Simulation summary

HgZn3Se2Te2 [Pm, No. 6] by AM05 -> heat of formation -0.4 eV per atom
CuPtAgAl [F-43m, No. 216] by HSE06 -> heat of formation -0.4 eV per atom
GaAl2As2P [I-4m2, No. 119] by PBEsol -> calculated minimum direct energy gap 1.335 eV
Ti6Cd2Cu [Fmmm, No. 69] by r2SCAN (remark: doubtful: the cell and its end members may not have kept one structure) -> mixing energy relative to Ti2Cd and Ti2Cu in the I4/mmm structure 46.80 meV atom⁻¹
1T-SnSSe, under uniaxial strain of +3% in the [11-20] direction, other dimensions fixed by HSE06+D3(BJ) -> calculated electronic band gap 1.6 eV; vs measured: SnSSe (alloy, P-3m1): band gap = 1.59 eV (nanostructure, diffuse reflectance)
K3Na6As2P [Immm, No. 71], +3% biaxial (010) strain at constant perpendicular cell length by HSE06 -> mean nearest-neighbour distance 3.194 Å, minimum first-shell coordination distance d_min of K 3.196 Å, maximum first-shell bond length around potassium 3.260 Å
H2Sn2SOI2 [Cm] by rVV10 -> m_e* 0.35 mₑ
Y2Zr2Ag [I4/mmm] by SevenNet-0 (machine-learned potential) (remark: doubtful: it relaxed to a cell whose proportions differ from the given one's by over 8%) -> heat of formation -0.1 eV per atom
Ag2B2TeS2Se [C2, No. 5] by LDA -> hole effective mass (harmonic mean over directions) 0.432 mₑ, maximum zone-centre vibrational frequency of the computational cell 684.8 cm-1
r-boron nitride, (0001)-plane biaxial strain: +2% by LDA -> volume 9 Å3/atom; vs measured: unstrained BN (F-43m): volume = 5.91 Å³/atom (diffraction)
ordered Ti0.75Zr0.25 [Cmmm, No. 65] by HSEsol -> DOS within ~0.2 eV of E_F 1.165 states/eV per atom, average band velocity magnitude at E_F 4.046 10⁵ m/s
MgGa [R-3m] by LDA -> DOS within ~0.2 eV of E_F 0.341 states/eV per atom, average band velocity magnitude at E_F 12.16 10⁵ m/s
CrGa2Te4 [P-3m1] by r²SCAN+rVV10+SOC -> DOS within ~0.2 eV of E_F 0.350 states/eV per atom, maximum local spin moment 3.731 μ_B, maximum absolute site-resolved orbital moment m_orb 0.043 μ_B
Zn3Ru [P6_3/mmc, No. 194] by PBEsol -> density 9.323 g/cm³, mean nearest-neighbour distance 2.621 Å, cell parameter a 5.322 Å, lattice constant c 4.317 Å, ⟨d_NN⟩ (Zn site, 12-fold coordination) 2.658 Å
Pt2RhAl [P4/mmm, No. 123] by PET-OMat-S (machine-learned potential) (remark: without LO-TO splitting) -> highest Γ-point phonon frequency 234 cm-1
Mg2Pt3Si [R-3m, No. 166] by r2SCAN -> density 11.44 g/cm³, mean nearest-neighbour distance 2.570 Å, cell parameter a 5.431 Å, lattice constant c 11.29 Å, ⟨d_NN⟩ (Pt site, 12-fold coordination) 2.805 Å